Relaxed structures from a DFT study of Ca on Sb's site in Sb2Te3 (R-3m)

They can include metastable forms and reference structures, such as a clean host or a free molecule. Learned potentials proposed many of the starting structures, and made any amorphous part.

A periodic cell (CaSb19Te30, charge -1), relaxed in r2SCAN+rVV10:
50
Lattice="10.7161 -3.7122 0 -4.2864 2.4748 -10.3073 0 14.8487 0" pbc="T T T"
Te -0.006 9.898 -10.304
Ca 2.146 1.234 -8.412
Sb -2.166 8.648 -8.369
Sb 2.126 8.681 -8.366
Sb 6.426 8.655 -8.356
Sb 6.42 1.188 -8.262
Sb 4.255 4.935 -8.322
Sb 0.024 4.953 -8.296
Sb -0.023 12.402 -8.302
Sb 4.299 12.392 -8.304
Sb -2.107 16.062 -8.318
Te 4.267 7.447 -6.679
Te -2.187 11.129 -6.652
Te 6.409 11.121 -6.653
Te 4.345 -0.023 -6.586
Te -2.121 3.717 -6.576
Te 6.401 3.727 -6.624
Te 2.115 3.819 -6.625
Te -0.044 7.473 -6.65
Te 2.12 11.166 -6.632
Te -0.083 14.82 -6.62
Te 6.47 -1.25 -3.721
Te 0.018 2.462 -3.697
Te 4.321 2.46 -3.654
Te 8.589 2.462 -3.69
Te 2.174 6.213 -3.666
Te 6.441 6.157 -3.696
Te 0.02 9.899 -3.666
Te 4.302 9.902 -3.685
Te 8.593 9.884 -3.687
Te 2.162 13.594 -3.697
Sb 8.576 -2.469 -1.99
Sb 2.125 1.247 -1.978
Sb 6.445 1.233 -1.976
Sb 0.019 4.969 -1.984
Sb 8.564 4.955 -1.988
Sb 6.445 8.649 -2.003
Sb 2.135 8.657 -1.956
Sb -0.004 12.392 -1.97
Sb 4.296 12.376 -2.004
Sb 4.272 4.952 -1.944
Te 0.004 0.013 -0.007
Te 4.274 0.011 -0.01
Te 8.593 0.011 -0.013
Te 2.129 3.721 -0.025
Te 6.428 3.713 -0.01
Te -0.008 7.425 -0.032
Te 8.563 7.423 -0.01
Te 6.441 11.115 -0.042
Te 2.153 11.162 -0.006

A periodic cell (CaSb37Te57, charge -1), relaxed in r2SCAN+rVV10:
95
Lattice="-4.2864 9.8991 -10.3073 -15.0026 3.7122 0 -4.2864 12.3739 10.3073" pbc="T T T"
Te -4.29 9.896 -10.298
Sb -17.16 12.369 -8.332
Sb -12.866 12.364 -8.342
Sb -8.586 12.377 -8.335
Te -15.002 11.141 -6.651
Te -10.715 11.142 -6.651
Te -6.434 11.136 -6.651
Te -12.878 14.817 -6.655
Te -4.288 7.419 -6.647
Te -17.151 14.846 -6.65
Te -8.57 14.849 -6.622
Te -12.878 17.318 -3.668
Te -10.716 6.193 -3.633
Te -6.433 6.19 -3.636
Te -17.143 9.908 -3.632
Te -12.859 9.908 -3.621
Te -8.573 9.902 -3.635
Te -4.287 9.907 -3.625
Te -15.008 13.612 -3.609
Te -10.732 13.619 -3.647
Te -6.424 13.624 -3.634
Te -17.149 17.317 -3.606
Te -8.563 17.326 -3.633
Sb -4.278 4.949 -1.967
Sb -12.856 4.959 -1.959
Sb -8.581 12.397 -1.974
Sb -12.861 19.797 -1.964
Sb -8.575 19.803 -1.955
Sb -8.56 4.96 -1.944
Sb -14.995 8.674 -1.932
Sb -10.7 8.678 -1.946
Sb -6.41 8.677 -1.933
Sb -17.133 12.379 -1.938
Sb -12.839 12.383 -1.926
Sb -19.281 16.093 -1.933
Sb -14.981 16.098 -1.934
Sb -10.717 16.09 -1.944
Sb -6.423 16.091 -1.939
Sb -17.129 19.802 -1.921
Te -10.721 3.708 0.006
Te -6.431 3.713 0.008
Te -2.147 3.714 0.011
Te -12.86 7.424 0.009
Te -8.571 7.421 0.023
Te -4.295 7.412 0.002
Te -10.706 11.136 0.012
Te -6.447 11.138 0.002
Te -15.006 11.152 0.024
Te -12.839 14.843 0.024
Te -17.139 14.853 0.027
Te -8.577 14.856 0
Te -19.286 18.559 0.031
Te -14.983 18.571 0.034
Te -10.724 18.561 0.01
Te -21.434 22.276 0.018
Te -17.144 22.27 0.015
Te -12.855 22.274 0.008
Ca -4.293 9.889 1.927
Sb -15.019 6.176 1.969
Sb -10.729 6.173 1.964
Sb -6.455 6.206 2.039
Sb -17.137 9.923 2.022
Sb -12.861 9.894 1.96
Sb -8.556 9.863 2.027
Sb -15.025 13.561 2.046
Sb -10.709 13.599 1.976
Sb -6.405 13.601 2.027
Sb -17.19 17.32 2.034
Sb -12.89 17.299 1.977
Sb -8.596 17.31 1.973
Sb -19.299 21.032 1.978
Sb -15.008 21.026 1.976
Sb -10.736 21.02 1.978
Te -14.987 8.641 3.647
Te -10.742 8.657 3.643
Te -6.508 8.605 3.733
Te -17.062 12.326 3.715
Te -12.821 12.365 3.668
Te -8.56 12.359 3.686
Te -15.003 16.076 3.69
Te -10.713 16.075 3.665
Te -6.441 16.105 3.661
Te -19.285 16.178 3.701
Te -17.13 19.828 3.67
Te -12.86 19.791 3.665
Te -14.969 11.114 6.708
Te -10.723 11.136 6.676
Te -6.427 11.145 6.673
Te -17.15 14.845 6.665
Te -8.572 14.845 6.663
Te -12.861 14.852 6.674
Te -19.292 18.603 6.692
Sb -14.994 13.612 8.354
Sb -10.706 13.628 8.361
Sb -6.424 13.629 8.369

A periodic cell (CaSb37Te57, charge -1), relaxed in r2SCAN+rVV10:
95
Lattice="-4.2864 9.8991 -10.3073 -15.0026 3.7122 0 -4.2864 12.3739 10.3073" pbc="T T T"
Te -4.287 9.894 -10.302
Sb -17.154 12.375 -8.314
Sb -12.86 12.376 -8.319
Sb -8.58 12.383 -8.319
Te -4.295 7.423 -6.613
Te -15.007 11.147 -6.611
Te -10.721 11.146 -6.612
Te -6.438 11.138 -6.616
Te -17.159 14.848 -6.61
Te -12.879 14.833 -6.611
Te -8.576 14.858 -6.587
Te -10.711 6.193 -3.668
Te -6.428 6.19 -3.666
Te -17.144 9.913 -3.658
Te -12.856 9.908 -3.659
Te -8.568 9.901 -3.669
Te -4.283 9.904 -3.655
Te -15.008 13.611 -3.65
Te -10.728 13.618 -3.675
Te -6.414 13.611 -3.667
Te -8.567 17.322 -3.673
Te -17.146 17.314 -3.646
Te -12.881 17.308 -3.646
Sb -4.287 4.944 -1.977
Sb -12.862 4.953 -1.979
Sb -8.565 4.953 -1.962
Sb -15.003 8.668 -1.95
Sb -10.707 8.674 -1.963
Sb -8.579 12.389 -1.987
Sb -14.98 16.094 -1.958
Sb -6.432 16.085 -1.962
Sb -12.87 19.788 -1.97
Sb -8.584 19.796 -1.981
Sb -6.417 8.673 -1.942
Sb -17.142 12.386 -1.94
Sb -12.85 12.376 -1.943
Sb -19.28 16.081 -1.938
Sb -10.72 16.077 -1.946
Sb -17.139 19.796 -1.945
Te -10.72 3.708 0.008
Te -6.432 3.704 0.002
Te -2.145 3.709 0.009
Te -12.858 7.425 0.011
Te -8.576 7.418 0.021
Te -4.298 7.41 0.003
Te -10.715 11.142 0.005
Te -6.447 11.139 0.006
Te -15.007 11.154 0.03
Te -12.843 14.847 0.021
Te -17.145 14.852 0.023
Te -8.569 14.853 0
Te -19.286 18.561 0.03
Te -14.985 18.562 0.029
Te -10.72 18.559 0.013
Te -21.431 22.274 0.015
Te -17.144 22.273 0.014
Te -12.853 22.279 0.011
Ca -4.29 9.896 1.944
Sb -15.012 6.182 1.984
Sb -10.723 6.18 1.988
Sb -6.446 6.214 2.045
Sb -17.131 9.929 2.045
Sb -12.851 9.897 1.983
Sb -8.552 9.864 2.044
Sb -10.702 13.603 1.991
Sb -6.397 13.605 2.045
Sb -17.183 17.32 2.043
Sb -12.882 17.306 1.99
Sb -8.587 17.316 1.986
Sb -19.295 21.044 1.994
Sb -15.004 21.031 1.991
Sb -10.725 21.028 1.99
Sb -15.02 13.578 2.052
Te -14.991 8.642 3.691
Te -6.512 8.61 3.727
Te -10.742 8.653 3.694
Te -17.064 12.329 3.737
Te -12.826 12.37 3.698
Te -8.562 12.356 3.72
Te -15.012 16.083 3.726
Te -10.714 16.078 3.698
Te -6.443 16.106 3.694
Te -19.289 16.178 3.733
Te -17.135 19.826 3.7
Te -12.861 19.796 3.696
Te -10.715 11.127 6.642
Te -6.424 11.131 6.63
Te -17.145 14.846 6.621
Te -12.853 14.847 6.638
Te -8.57 14.843 6.631
Te -14.966 11.112 6.661
Te -19.285 18.604 6.658
Sb -15 13.605 8.333
Sb -10.71 13.623 8.347
Sb -6.431 13.623 8.349

A periodic cell (CaSb19Te30, charge -1), relaxed in HSE06:
50
Lattice="10.7161 -3.7122 0 -4.2864 2.4748 -10.3073 0 14.8487 0" pbc="T T T"
Ca 2.15 1.231 -8.415
Sb -2.161 8.644 -8.378
Sb 2.129 8.676 -8.374
Sb 6.426 8.655 -8.363
Sb 6.424 1.182 -8.268
Sb 4.255 4.937 -8.327
Sb 0.029 4.953 -8.302
Sb -0.023 12.398 -8.308
Sb 4.309 12.389 -8.313
Sb -2.108 16.053 -8.324
Te 6.402 3.723 -6.661
Te 4.273 7.447 -6.704
Te -0.04 7.47 -6.679
Te -2.183 11.128 -6.685
Te 6.408 11.112 -6.68
Te 2.126 11.163 -6.667
Te 4.386 -0.053 -6.615
Te -2.117 3.718 -6.622
Te 2.122 3.851 -6.649
Te -0.113 14.792 -6.644
Te 6.466 -1.254 -3.669
Te 0.013 2.468 -3.667
Te 8.587 2.47 -3.659
Te 6.44 6.158 -3.664
Te 2.159 13.602 -3.659
Te 4.309 2.462 -3.632
Te 2.172 6.222 -3.633
Te 0.01 9.903 -3.639
Te 4.301 9.906 -3.65
Te 8.587 9.891 -3.646
Sb 8.578 -2.465 -1.973
Sb 6.444 1.24 -1.972
Sb 2.119 1.256 -1.976
Sb 0.02 4.972 -1.98
Sb 8.558 4.959 -1.981
Sb 6.44 8.648 -2.003
Sb 2.127 8.662 -1.954
Sb -0.003 12.396 -1.962
Sb 4.292 12.375 -1.994
Sb 4.268 4.951 -1.935
Te 0.003 0.013 -0.009
Te 4.272 0.015 -0.009
Te 8.598 0.013 -0.015
Te 2.13 3.724 -0.033
Te 6.427 3.713 -0.011
Te -0.004 7.428 -0.038
Te 4.278 7.418 -0.003
Te 8.563 7.422 -0.016
Te 6.438 11.112 -0.043
Te 2.152 11.163 -0.005

A periodic cell (CaSb19Te30, net moment 1 μB), relaxed in HSE06:
50
Lattice="10.7161 -3.7122 0 -4.2864 2.4748 -10.3073 0 14.8487 0" pbc="T T T"
Ca 2.159 1.225 -8.409
Sb -2.169 8.644 -8.376
Sb 2.122 8.67 -8.37
Sb 6.419 8.653 -8.352
Sb 4.248 4.936 -8.305
Sb 0.023 4.954 -8.293
Sb -0.03 12.387 -8.291
Sb 4.312 12.377 -8.301
Sb -2.105 16.051 -8.311
Sb 6.424 1.181 -8.245
Te -0.043 7.479 -6.672
Te 4.272 7.455 -6.686
Te -2.184 11.127 -6.665
Te 6.416 11.102 -6.662
Te 2.13 11.169 -6.655
Te 4.399 -0.067 -6.606
Te -2.108 3.711 -6.604
Te 6.407 3.729 -6.64
Te 2.117 3.861 -6.641
Te -0.099 14.781 -6.632
Te 6.474 -1.262 -3.68
Te 0.019 2.468 -3.676
Te 4.31 2.462 -3.651
Te 8.587 2.463 -3.676
Te 6.438 6.151 -3.696
Te 0.018 9.904 -3.654
Te 4.303 9.913 -3.675
Te 8.604 9.887 -3.664
Te 2.172 13.598 -3.667
Te 2.168 6.237 -3.644
Sb 8.589 -2.467 -1.978
Sb 6.452 1.24 -1.992
Sb 2.134 1.253 -1.992
Sb 0.027 4.973 -1.987
Sb 8.561 4.963 -2.009
Sb 6.448 8.644 -2.039
Sb 2.13 8.666 -1.959
Sb 0.012 12.4 -1.96
Sb 4.315 12.376 -1.996
Sb 4.268 4.951 -1.944
Te 0.017 0.02 -0.007
Te 4.276 0.014 -0.007
Te 8.609 0.02 -0.016
Te 2.136 3.735 -0.041
Te 6.427 3.711 -0.016
Te 0.002 7.437 -0.049
Te 4.287 7.412 -0.012
Te 8.568 7.42 -0.024
Te 6.454 11.097 -0.048
Te 2.158 11.168 0.001

A periodic cell (CaSb19Te30, charge -1), relaxed in DD-RSH-CAM:
50
Lattice="10.7161 -3.7122 0 -4.2864 2.4748 -10.3073 0 14.8487 0" pbc="T T T"
Ca 2.149 1.232 -8.409
Sb -2.162 8.646 -8.371
Sb 2.127 8.676 -8.366
Sb 6.426 8.655 -8.356
Sb 6.422 1.185 -8.26
Sb 4.255 4.936 -8.32
Sb 0.028 4.954 -8.294
Sb -0.022 12.398 -8.3
Sb 4.306 12.39 -8.305
Sb -2.109 16.057 -8.317
Te 4.27 7.446 -6.674
Te -2.184 11.127 -6.652
Te 4.368 -0.04 -6.586
Te -2.119 3.719 -6.585
Te 6.402 3.726 -6.626
Te 2.119 3.834 -6.621
Te -0.043 7.472 -6.647
Te 6.407 11.113 -6.649
Te 2.124 11.162 -6.632
Te -0.098 14.804 -6.619
Te 6.469 -1.255 -3.706
Te 0.017 2.467 -3.699
Te 4.314 2.462 -3.661
Te 8.589 2.468 -3.692
Te 2.172 6.221 -3.664
Te 6.441 6.157 -3.697
Te 0.012 9.904 -3.67
Te 4.303 9.905 -3.683
Te 8.589 9.889 -3.68
Te 2.162 13.601 -3.695
Sb 8.579 -2.466 -1.983
Sb 6.445 1.238 -1.978
Sb 2.122 1.252 -1.982
Sb 0.02 4.97 -1.986
Sb 8.56 4.958 -1.989
Sb 6.441 8.648 -2.008
Sb 2.129 8.662 -1.961
Sb -0.003 12.395 -1.97
Sb 4.293 12.375 -2.004
Sb 4.268 4.951 -1.943
Te 0.003 0.013 -0.008
Te 4.274 0.013 -0.009
Te 8.595 0.012 -0.014
Te 2.129 3.722 -0.029
Te 6.427 3.712 -0.011
Te -0.006 7.426 -0.036
Te 4.278 7.421 0
Te 8.562 7.423 -0.014
Te 6.439 11.115 -0.043
Te 2.152 11.161 -0.005

A periodic cell (CaSb19Te30, net moment 1 μB), relaxed in DD-RSH-CAM:
50
Lattice="10.7161 -3.7122 0 -4.2864 2.4748 -10.3073 0 14.8487 0" pbc="T T T"
Ca 2.158 1.227 -8.403
Sb -2.17 8.646 -8.369
Sb 2.121 8.672 -8.363
Sb 4.248 4.936 -8.299
Sb 0.022 4.955 -8.286
Sb 6.419 8.653 -8.346
Sb -0.029 12.388 -8.284
Sb 4.309 12.379 -8.294
Sb -2.106 16.055 -8.304
Sb 6.422 1.184 -8.238
Te 4.268 7.454 -6.657
Te 4.38 -0.054 -6.577
Te -2.111 3.711 -6.568
Te 6.407 3.731 -6.608
Te 2.114 3.844 -6.613
Te -0.045 7.481 -6.642
Te -2.187 11.126 -6.633
Te 6.415 11.103 -6.633
Te 2.129 11.167 -6.623
Te -0.085 14.793 -6.608
Te 6.477 -1.262 -3.715
Te 0.023 2.468 -3.706
Te 4.314 2.461 -3.679
Te 8.591 2.461 -3.708
Te 6.438 6.149 -3.728
Te 2.168 6.235 -3.674
Te 0.02 9.905 -3.683
Te 4.304 9.913 -3.705
Te 8.605 9.885 -3.695
Te 2.175 13.598 -3.7
Sb 8.591 -2.469 -1.988
Sb 2.136 1.25 -1.997
Sb 6.454 1.237 -1.998
Sb 0.026 4.971 -1.993
Sb 4.269 4.952 -1.952
Sb 8.563 4.961 -2.016
Sb 6.448 8.643 -2.045
Sb 2.133 8.666 -1.966
Sb 0.012 12.398 -1.968
Sb 4.315 12.377 -2.005
Te 6.455 11.101 -0.05
Te 0.018 0.019 -0.006
Te 4.279 0.011 -0.007
Te 8.605 0.018 -0.014
Te 2.135 3.732 -0.037
Te 6.427 3.71 -0.016
Te 0 7.436 -0.046
Te 4.287 7.416 -0.009
Te 8.567 7.421 -0.022
Te 2.158 11.166 0.001
